Calculated properties

We ran HISS on Zn2WMoN4 in P-6m2 and found that its theoretical minimum direct energy gap is 2.539 eV. We ran HISS on UPb2TeO8 in P21/c and found that its theoretical minimum direct energy gap is 4.522 eV. When RbKSb₂S₄ (100) in No. 5 (film thickness 19.0 Å) is calculated with HISS, the theoretical minimum direct energy gap is 2.702 eV. When Ca₃N₂ (tricalcium dinitride) in No. 12 is calculated with EV93, the theoretical minimum direct energy gap is 1.785 eV. Experimentally, Ca3N2 (α, anti-bixbyite, Ia-3) has a band gap of 1.55 eV. We ran DFT-HSE06 on NbGaF₆ (001) in No. 225 (film thickness 9.0 Å) and found that its theoretical minimum direct energy gap is 4.347 eV. When NaLiTe in P4/nmm is calculated with r2SCAN+rVV10, the theoretical minimum direct energy gap is 3.029 eV. When FeSeS (010) in No. 14 (film thickness 13.8 Å) is calculated with HISS, the theoretical minimum direct energy gap is 3.086 eV. We ran HISS+SOC on the (001) surface of IrInO4 in P2/c (10.6 Å film) (remark: doubtful) and found that its theoretical minimum direct energy gap is 1.629 eV. When the (100) surface of CuAsO4 in I41md (9.5 Å film) is calculated with DFT-PBEsol (remark: doubtful: the gap is so narrow that the bands may be crossed or inverted), the theoretical minimum direct energy gap is 0.170 eV. When FrLuS₂ in No. 194 is calculated with DFT-PBEsol, the theoretical minimum direct energy gap is 2.235 eV. We ran HSE06+D3 on a sheet of InS in R-3m (3 layers) and found that its theoretical minimum direct energy gap is 2.060 eV. In experiments on bulk InS (Pnnm), the smallest direct gap is 2.44 eV (single crystal, 300 K, optical measurements). We ran MS0 on the (001) surface of MgSi2O5 in Cmcm (9.6 Å film) and found that its theoretical minimum direct energy gap is 4.061 eV. When an atomically thin sheet of UO₂F₂ (uranium difluoride dioxide) in No. 166 (N = 2 layers) is calculated with TASK, the theoretical minimum direct energy gap is 2.961 eV. We ran DFT-HSE06 on the (11-20) surface of Ba2SH2 in P-3m1 (8.9 Å film) and found that its theoretical minimum direct energy gap is 3.324 eV. We ran HISS on In₄N₃As (11-20) in No. 156 (film thickness 9.2 Å) and found that its theoretical minimum direct energy gap is 0.413 eV. When SrAuSbTe₃ (010) in No. 11 (film thickness 4.4 Å) is calculated with DFT-PBEsol, the theoretical minimum direct energy gap is 0.519 eV. We ran DFT-r2SCAN on Cd₃S₂Se in No. 43 and found that its theoretical minimum direct energy gap is 1.343 eV. When an atomically thin sheet of ordered Sn₀.₆Ge₀.₄Se₂ in No. 12 (N = 2 layers) is calculated with HSE12, the theoretical minimum direct energy gap is 1.111 eV. We ran HISS on a (010) film of Cs2HOCl (about 9 Å thick (on the ordered crystal's own axes), with K for the outermost Cs) and found that its theoretical minimum direct energy gap is 5.424 eV. When Ba₂MgF₆ (10-10) in No. 164 (film thickness 19.9 Å) is calculated with DFT-HSE06, the theoretical minimum direct energy gap is 6.796 eV. When Hf₂SnS₆ in No. 162 is calculated with r2SCAN+D3(BJ), the theoretical minimum direct energy gap is 1.255 eV. When MoReS₄ in No. 6 is calculated with HSE06+D3(BJ), the theoretical minimum direct energy gap is 1.202 eV and the directionally averaged hole effective mass (harmonic mean) is 0.909 m0. When an atomically thin sheet of Hf₂ZrS₄Se₂ in No. 5 (N = 3 layers) is calculated with MGGAC, the theoretical minimum direct energy gap is 1.925 eV. When Ga₃BN₂P₂ (11-20) in No. 156 (film thickness 8.3 Å) is calculated with DFT-HSE06, the theoretical minimum direct energy gap is 1.573 eV. When PtGeS in No. 29 is calculated with DFT-HSE06, the theoretical minimum direct energy gap is 1.941 eV. We ran DFT-PBEsol on the (100) surface of NaBaAgSnSe4 in I-4 (3.7 Å film) and found that its theoretical minimum direct energy gap is 1.954 eV. When CdZn2S2Te in P3m1 is calculated with HISS, the theoretical minimum direct energy gap is 1.511 eV and the directionally averaged hole effective mass (harmonic mean) is 0.310 m0. We ran r2SCAN+D3(BJ) on an atomically thin sheet of BaBi₂O₄ in No. 166 (N = 2 layers) and found that its theoretical minimum direct energy gap is 2.918 eV. We ran MGGAC on a sheet of PbI2 in P3m1 (1 layer) and found that its theoretical minimum direct energy gap is 3.725 eV. In experiments on PbI2 (R-3m), the band gap is 2.98 eV (film, 1 layer, scanning tunnelling spectroscopy). We ran DFT-HSE06 on the (100) surface of Ge2Si in P2/m (10.3 Å film, hydrogen-capped) and found that its theoretical minimum direct energy gap is 1.930 eV and its surface energy γ relative to the bulk crystal and gas-phase H₂ is 0.363 J/m2. When the (010) surface of GeO2 in Cc (8.9 Å film) is calculated with DFT-HSE06 (remark: doubtful: the cells may differ in a second way, such as a distortion that only some of them made, so their differences needn't come from the stated change), the theoretical minimum direct energy gap is 4.993 eV. In the lab, bulk GeO2 (rutile, P42/mnm) shows a band gap of 4.6 eV. We ran DFT-HSE06 on the (100) surface of Ga5As4Sb in I-4 (18.2 Å film) and found that its theoretical minimum direct energy gap is 1.590 eV.